First-principles data

Task: estimate the rVV10 result for SnPtS2Se2 (P-3m1, No. 164) (remark: doubtful: it relaxed to a cell whose proportions differ from the given one's by over 8%).
Answer: electronic DOS in a window of about ±0.4 eV centered on the Fermi energy 0.220 states/eV per atom

Task: estimate the PBEsol result for La2CoSi (R3m, No. 160).
Answer: electronic DOS in a window of about ±0.2 eV centered on the Fermi energy 1.044 states/eV per atom, Fermi velocity averaged over the Fermi surface 2.211 10⁵ m/s, elastic tensor component C11 42.95 GPa, elastic tensor component C12 51.16 GPa, elastic tensor component C13 11.19 GPa and elastic tensor component C33 40.98 GPa

Task: estimate the HSE06+BSE result for ScGa2N3 (Imm2).
Answer: refractive index at 589 nm including excitonic effects 2.517

Q: What does rVV10 give for AlFBrI (R3m) (remark: doubtful)?
A: The hole effective mass (harmonic mean over directions) is 0.510 m0.

Q: What does N12 give for In3Ga3As4Sb2 (P3m1, No. 156)?
A: The cell volume per atom is 27.4 Å^3/atom.

Q: What does r2SCAN give for PdIn2 (Fm-3m, No. 225)?
A: The cell volume per atom is 21.8 Å^3/atom.

Q: What does HLE17 give for CsK3Cl4 (Cmmm, No. 65)?
A: The electron effective mass is 0.52 m0.

Q: What does MACE-MPA-0 (machine-learned potential) give for GaAl2N3 (Imm2, No. 44) (uniaxial [001] strain of +0.75%)?
A: The cell volume per atom is 11.0 Å^3/atom.

Q: What does HSE06 give for AgCuZnSiSe4 (I-4, No. 82) (+0.5% equibiaxial strain in (100))?
A: The cell volume per atom is 23.0 Å^3/atom.

Q: What does N12 give for MnFeAgAl3 (I4/mmm, No. 139)?
A: The electronic DOS in a window of about ±0.4 eV centered on the Fermi energy is 0.762 states/eV per atom, the spin polarization P close to the Fermi level is -57.70 % and the maximum site-projected spin moment is 1.390 μB.

In the lab, RbIO3 (Pm-3m) shows a volume of 18.47 Å³/atom (diffraction).
Q: What does PET-OMAD-S (machine-learned potential) give for RbIO3 (R3m, No. 160)?
A: The cell volume per atom is 17.8 Å^3/atom.

Q: What does PET-OMat-S (machine-learned potential) give for BeAl2Te4 (I-4)?
A: The shear modulus (VRH average) is 22.42 GPa, the VRH Young's modulus is 55.09 GPa, the elastic tensor component C11 is 53.30 GPa, the elastic tensor component C12 is 25.66 GPa, the elastic tensor component C13 is 23.29 GPa and the elastic tensor component C33 is 53.52 GPa.

Q: What does mBEEF give for KBiSeTe (R3m, No. 160)?
A: The electron effective mass is 0.19 m0.

Q: What does PET-OMAD-S (machine-learned potential) give for InGaPAs (P2221, No. 17)?
A: The elastic-constant Debye temperature TD is 288.9 K.

Q: What does optB88-vdW give for B11 TiAg (P4/nmm) (+2.4% uniaxial strain along [110])?
A: The electronic DOS in a window of about ±0.2 eV centered on the Fermi energy is 0.479 states/eV per atom, the Fermi velocity averaged over the Fermi surface is 3.715 10⁵ m/s, the strain energy per atom is 1.966 meV per atom and the uniaxial tensile stress (negative in compression) is 1.654 GPa.

Q: What does PET-OMat-S (machine-learned potential) give for SrAu2P (I-4m2, No. 119)?
A: The cell volume per atom is 23.5 Å^3/atom.